monoclinic Pd₃NaAsP₅ (space group #15); DFT-r2SCAN; mass density 5.41 g/cc; energy above the lowest-energy combination of other phases 27 meV/atom; E_coh 3.80 eV atom⁻¹
Cu2HgSiSe3S (space group Cm); r²SCAN+rVV10; E_f -0.38 eV atom⁻¹
trigonal Sr₂TeF₂ (space group #164); r²SCAN+rVV10; E_f -3.28 eV atom⁻¹
tetragonal BiInTi₂ (space group #129); DFT-r2SCAN; calculated VBM–CBM gap 0.00 eV
PrH2 (space group Fm-3m), no spin; DFT-r2SCAN; volume 14.3 Å^3/atom [experiment: PrH2 (Fm-3m): volume = 13.99 Å³/atom (diffraction)]
spinel Hf₃N₄; DFT-r2SCAN; volume 13.2 Å^3/atom [experiment: Hf3N4 (I-43d): volume = 10.75 Å³/atom (diffraction)]
hexagonal Hf₂InGeTe₂ (space group #194); r²SCAN+rVV10; net magnetization 0.00 Bohr magnetons per atom
KPd11Ag24 (space group Cm), dilute K solute; DFT-r2SCAN (remark: with the K on Ag); impurity solution enthalpy 1.38 eV; dopant solution energy at the solubility limit 1.53 eV; volume change per dopant atom 11.2 Å^3; Eb (solute–vacancy) 0.52 eV
monoclinic Se₂O₅ (space group #14); r²SCAN+rVV10; net magnetization 0.00 Bohr magnetons per atom
monoclinic HoTe₃ (space group #4); r²SCAN+D4; E_f -0.93 eV atom⁻¹
monoclinic Ba₂SiS₄ (space group #11); a fit to the RPA's screening (on r²SCAN's bands); screening parameter 1.26 Å⁻¹
tetragonal BeFe₄GeB₂ (space group #140); DFT-r2SCAN; incompressibility 196 GPa
monoclinic ScMg₂LuCs₂Se₆ (space group #14); r²SCAN+rVV10; calculated VBM–CBM gap 2.37 eV
rhombohedral Ta₂Pb₃S₄ (space group #166); r²SCAN+rVV10; E_f -0.89 eV atom⁻¹
orthorhombic TiO₇N₂ (space group #44); r²SCAN+U+rVV10; volume 14.4 Å^3/atom
monoclinic Hf₁₇Ge₁₈ (space group #4); DFT-r2SCAN; E_f -0.64 eV atom⁻¹